Simulation summary

Calculations on HfTiO4 [P21212] (-1% biaxial strain in the (001) plane) with GGA-PBE yield a hole mass (harmonic mean over directions) of 1.269 m_e, an energy relative to the unstrained cell of 2.477 meV/atom and a mean in-plane stress, positive in tension of -3.300 GPa. Calculations on Se6 Sr2 Ta1 Ti1 [P4/mmm] with GGA-PBE yield a net moment of 0.02 μB per atom. Calculations on Al3 Co4 Si1 [R3] (+0.8% biaxial strain in the (0001) plane) with GGA-PBE yield a lattice constant a of 6.557 Å, a lattice constant c of 7.743 Å, a density of 5.958 g/cm³, a mean distance to the nearest neighbour of 2.348 Å, a shortest distance from Al to its first shell of neighbours of 2.397 Å and a longest distance from Al to its first shell of neighbours of 2.868 Å. Calculations on MnGa2PbO6 [P-6m2] with GGA-PBEsol yield a volume of 12.1 Å³ per atom. Calculations on wurtzite MgO [P63mc] (+1.5% biaxial strain in the (11-20) plane) with GGA-PBEsol yield a strain normal to the (11-20) plane of -1.476 %. With r²SCAN, we obtain for pyrochlore AgTaO3 [Fd-3m] (+2.4% biaxial strain in the (110) plane) a theoretical smallest direct gap of 1.781 eV. With PBE0, we obtain for Ge1 Si1 Sn2 [R3m] (+2.4% biaxial strain in the (0001) plane) a theoretical band gap of 0.68 eV. Calculations on cobalt monoselenide [Fm-3m] (at 3 GPa) with GGA-PBE yield a volume of 14.7 Å³ per atom. Experimentally, CoSe (P63/mmc) at ambient pressure has a volume of 15.12 Å³/atom (diffraction). With MACE-MPA-0 (machine-learned potential), we obtain for Co1 Mo2 Ni1 [P3m1] an energy of formation of 0.23 eV per atom. Calculations on MnFeCo3Ni3 [Pmm2] with GGA-PBEsol yield a volume of 10.5 Å³ per atom. With PW91, we obtain for C2 Hf3 N2 Zr3 [Pm] a density of states within about 0.2 eV of the Fermi level of 0.598 states/eV per atom. With GGA-PBE, we obtain for a 2D form of Br1 C1 La1 (on the lattice of YCBr) a density of states within about 0.2 eV of the Fermi level of 0.277 states/eV per atom. With r²SCAN, we obtain for Cu3 Ni1 [I4/mmm] (+2% uniaxial strain along [100], other dimensions held) a theoretical band gap of 0.00 eV. Experiment gives unstrained Cu0.75Ni0.25 (alloy, Fm-3m) a band gap of 0 eV (metallic, no gap). Calculations on titanium monoaluminide [P4/nmm] (+2% uniaxial strain along [110]) with PET-MAD-S 1.6 (machine-learned potential) (remark: doubtful: it relaxed to a cell whose proportions differ from the given one's by over 8%) yield an energy relative to the unstrained cell of 1.783 meV/atom and a uniaxial stress, positive in tension of 1.475 GPa. Calculations on lead zirconate titanate 50/50 [Pmm2] (+1.5% uniaxial strain along [100], other dimensions held) with GGA-PBEsol (remark: doubtful) yield a hole mass (harmonic mean over directions) of 0.528 m_e. Calculations on Re1 Se4 W1 [P2_1/m] (at 2 GPa) with PBE+D3(BJ) yield a density of states within about 0.4 eV of the Fermi level of 0.319 states/eV per atom. Calculations on ZrTiPd2Si4 [Pm] (+2% biaxial strain in the (100) plane) with r²SCAN yield a longest distance from Ti to its first shell of neighbours of 2.757 Å and a strain normal to the (100) plane of -2.168 %. With PBE+U, we obtain for F1 Li1 Mn2 O3 [Pnma] a volume of 11.2 Å³ per atom. With GGA-PBEsol, we obtain for TiMoRe2 [Fm-3m] (-2% biaxial strain in the (110) plane) a density of states within about 0.2 eV of the Fermi level of 0.392 states/eV per atom, a mean Fermi velocity of 4.163 10⁵ m/s, an energy relative to the unstrained cell of 21.20 meV/atom and a mean in-plane stress, positive in tension of -11.62 GPa. With PBE+U, we obtain for K2 La2 O10 V3 [I4/mmm] a largest spin moment on one atom of 1.010 μB. Calculations on RuGe2 [Cmce] (+2% biaxial strain in the (001) plane, other dimensions held) with PET-MAD-S 1.6 (machine-learned potential) yield an energy relative to the unstrained cell of 11.76 meV/atom and a mean in-plane stress, positive in tension of 5.674 GPa. Calculations on tetragonal Nb5Ge3 with GGA-PBEsol yield a density of states within about 0.4 eV of the Fermi level of 0.556 states/eV per atom. With GGA-PBE, we obtain for Ge1 O7 Si1 Y2 [Cm] (+1.5% uniaxial strain along [001]) a theoretical band gap of 4.40 eV. Calculations on Pb2SeTe [P3m1] with PBEsol0 yield a theoretical smallest direct gap of 1.982 eV. As measured, PbSe0.5Te0.5 (alloy, Fm-3m) has a band gap of 0.3 eV (300 K, optical gap). With GGA-PBE, we obtain for C1 Ge2 Si1 [P-4m2] a density of states within about 0.2 eV of the Fermi level of 0.067 states/eV per atom. With rSCAN, we obtain for Al1 C1 W1 Zr1 [P-3m1] (P3m1 order with 17% unlike pairs) (remark: doubtful: it includes the strain energy of another functional's geometry) an energy of formation of -0.42 eV per atom. Calculations on elemental ruthenium [Fm-3m] with LDA yield a density of states within about 0.2 eV of the Fermi level of 1.022 states/eV per atom, a mean Fermi velocity of 7.123 10⁵ m/s, a shear modulus (Hill average) of 203.2 GPa, a Young's modulus (Hill average) of 514.1 GPa, an elastic constant C11 of 542.1 GPa and an elastic constant C12 of 276.3 GPa. Measurements on Ru (P63/mmc) find a shear modulus of 172 GPa and a Young's modulus of 422 GPa (annealed). With GGA-PBE, we obtain for BaPtZnGa [R3m] an energy of formation of -0.60 eV per atom. Calculations on Ca1 Cd2 N2 [I4/mmm] with MACE-MPA-0 (machine-learned potential) yield an energy of formation of 0.32 eV per atom. With SevenNet-l3i5 (machine-learned potential), we obtain for Cd1 F4 Pb1 [P4/mmm] (+3% uniaxial strain along [110]) an energy relative to the unstrained cell of 4.152 meV/atom and a uniaxial stress, positive in tension of 2.856 GPa. Calculations on TiMoN2 [P63/mmc] with LDA yield a density of states within about 0.4 eV of the Fermi level of 0.543 states/eV per atom. With PBE+D3(BJ), we obtain for S1 Se3 Sn2 [P-3m1] (P-3m1 order with 12% unlike pairs) an energy of formation of -0.41 eV per atom.